Relaxed structures from a DFT study of B on F's site in AlF3 (R-3c)

They can include metastable forms and reference structures, such as a clean host or a free molecule. Learned potentials proposed many of the starting structures, and made any amorphous part.

A periodic cell (Al16BF47, charge -2), relaxed in DD-RSH-CAM with forces of up to 0.16 eV/Å left:
64
Lattice="-4.884 -8.4593 0 -9.768 0 0 -4.884 -2.8198 -8.323" pbc="T T T"
Al -7.326 -7.013 -8.313
F -13.636 -4.487 -7.555
F -9.604 -9.524 -7.488
Al -14.133 -2.801 -7.542
F -14.355 -9.859 -7.296
F -16.05 -7.987 -7.26
F -13.628 -7.469 -7.297
F -8.746 -7.299 -7.296
F -11.737 -5.741 -7.289
F -6.973 -5.606 -7.29
F -8.553 -3.724 -7.311
F -11.024 -3.388 -7.324
F -11.239 -7.98 -7.222
F -6.065 -3.249 -7.173
Al -12.233 -4.391 -6.254
Al -14.661 -8.459 -6.242
Al -9.772 -8.335 -6.227
Al -7.23 -4.212 -6.239
B -13.039 -2.622 -5.723
F -15.694 -9.401 -5.22
F -13.253 -8.896 -5.227
F -8.395 -8.446 -5.163
F -14.968 -7.094 -5.157
F -10.194 -6.946 -5.208
F -8.377 -5.136 -5.2
F -10.825 -4.681 -5.159
F -5.883 -4.714 -5.201
F -7.525 -2.795 -5.221
F -10.82 -9.319 -5.135
F -13.205 -5.486 -5.133
Al -7.441 -9.857 -4.257
Al -12.2 -9.852 -4.157
Al -14.621 -5.694 -4.123
Al -9.788 -5.624 -4.125
F -7.049 -8.463 -3.172
F -6.292 -6.033 -3.177
F -4.547 -4.226 -3.151
F -11.193 -2.416 -3.202
F -8.698 -1.921 -3.222
F -8.698 -6.584 -3.128
F -11.17 -6.142 -3.051
F -9.509 -4.24 -3.096
F -6.251 -2.37 -3.12
F -12.003 -8.492 -3.025
F -13.642 -6.648 -2.97
F -3.866 -1.754 -3.014
Al -7.284 -7.081 -2.092
Al -9.836 -2.769 -2.109
Al -4.873 -2.822 -2.09
Al -12.26 -7.092 -1.953
F -10.137 -1.421 -1.196
F -8.434 -8.015 -1.082
F -5.978 -7.424 -1.136
F -7.676 -5.641 -1.051
F -5.945 -3.828 -1.089
F -8.386 -3.306 -1.115
F -3.497 -3.272 -1.068
F -10.825 -7.514 -1.015
F -12.52 -5.645 -0.968
F -10.856 -3.821 -1.045
F -5.174 -1.455 -1.008
F -13.191 -8.044 -0.757
Al -7.348 -4.243 -0.037
Al -4.844 -0.024 0

A periodic cell (Al16BF47, charge +2), relaxed in DD-RSH-CAM with forces of up to 0.15 eV/Å left:
64
Lattice="-4.884 -8.4593 0 -9.768 0 0 -4.884 -2.8198 -8.323" pbc="T T T"
Al -12.159 -7.069 -8.266
F -11.299 -3.339 -7.49
F -8.751 -7.533 -7.361
F -13.782 -3.875 -7.407
F -6.356 -3.265 -7.395
F -14.521 -9.888 -7.259
F -11.171 -8.1 -7.303
F -16.037 -7.937 -7.302
F -13.572 -7.498 -7.267
F -7.141 -5.621 -7.315
F -9.48 -9.932 -7.16
F -11.796 -5.716 -7.155
F -8.821 -3.779 -7.196
Al -12.442 -4.27 -6.49
Al -14.694 -8.438 -6.273
Al -9.825 -8.415 -6.268
Al -7.357 -4.218 -6.266
F -10.051 -6.912 -5.263
F -13.356 -5.245 -5.309
F -5.948 -4.682 -5.289
F -15.893 -9.415 -5.205
F -10.873 -9.306 -5.152
F -13.397 -8.971 -5.2
F -8.452 -8.76 -5.195
F -15.013 -7.093 -5.172
F -7.586 -2.808 -5.222
F -8.288 -5.221 -5.069
F -10.395 -4.277 -4.893
B -11.462 -3.496 -4.814
Al -12.252 -9.861 -4.18
Al -4.938 -5.642 -4.191
Al -7.438 -9.512 -4.097
Al -9.58 -5.741 -4.012
F -11.386 -2.74 -3.692
F -11.1 -6.075 -3.195
F -4.633 -4.186 -3.207
F -8.798 -1.983 -3.176
F -3.802 -1.844 -3.25
F -12.056 -8.467 -3.116
F -8.655 -6.826 -3.077
F -13.584 -6.524 -3.137
F -6.302 -6.073 -3.122
F -6.293 -2.33 -3.105
F -6.884 -8.49 -2.903
F -9.317 -4.362 -2.833
Al -12.231 -7.03 -2.102
Al -4.918 -2.829 -2.109
Al -7.299 -6.978 -1.962
Al -9.562 -2.866 -1.897
F -10.105 -1.337 -1.206
F -10.822 -7.51 -1.135
F -12.431 -5.599 -1.093
F -7.696 -5.536 -1.066
F -10.849 -3.656 -1.067
F -3.505 -3.274 -1.148
F -5.09 -1.39 -1.113
F -13.315 -7.938 -1.005
F -5.926 -7.302 -0.971
F -5.941 -3.776 -1.016
F -8.346 -7.955 -0.92
F -8.28 -3.098 -0.828
Al -9.803 -8.461 -0.026
Al -4.964 -8.39 -0.041
Al -2.484 -4.204 -0.033
